| Compound | Space group | Case | expt. | Theory | Remark | Volume [Å³ per atom] |
|---|---|---|---|---|---|---|
| rhombohedral In₂Ga₂AlN₅ | R3m, rhombohedral | uniaxial [11-20] strain of +1% | - | DFT (LDA) | - | 10 |
| monoclinic Pb₃GeO₄ | Cm, monoclinic | pressure: 3 GPa | - | vdW-DF-cx | - | 17 |
| trigonal Sn₅SiC₆ | P31m, trigonal | - | - | DFT-PBEsol | - | 15 |
| orthorhombic Hf₂SiN₄ | Imma, orthorhombic | - | - | MACE-MPA-0 (machine-learned potential) | - | 12 |
| cubic CsKMnF₆ | F-43m, cubic | - | - | MACE-MPA-0 (machine-learned potential) | - | 19 |
| orthorhombic Fe₃Co₂Ni | Cmmm, orthorhombic | +1.5% biaxial strain parallel to (010) | - | MACE-MPA-0 (machine-learned potential) | doubtful: it relaxed to a cell whose proportions differ from the given one's by over 8% | 12 |
| tetragonal SrPbTi₂O₆ | P4/mmm, tetragonal | - | - | DFT (LDA) | - | 12 |
| monoclinic Sn₄S₂TeSe | Pm, monoclinic | pressure: 3 GPa | - | DFT (LDA) | - | 24 |
| FeB-type titanium monosilicide | - | uniaxial [100] strain of -1.2% | - | DFT (LDA) | - | 14 |
| orthorhombic Y₂In₂AlN₅ | Imm2, orthorhombic | pressure: 9 GPa | - | PET-MAD-S 1.6 (machine-learned potential) | - | 12 |
| monoclinic Sc₅InN₆ | C2/m, monoclinic | +2% biaxial strain parallel to (001) | - | PET-MAD-S 1.6+D3(BJ) (machine-learned potential) | - | 12 |
| titania-II | Pbcn, orthorhombic | - | TiO2 (P42/mnm): volume = 10.41 Å³/atom (diffraction) | DFT-r2SCAN | - | 10 |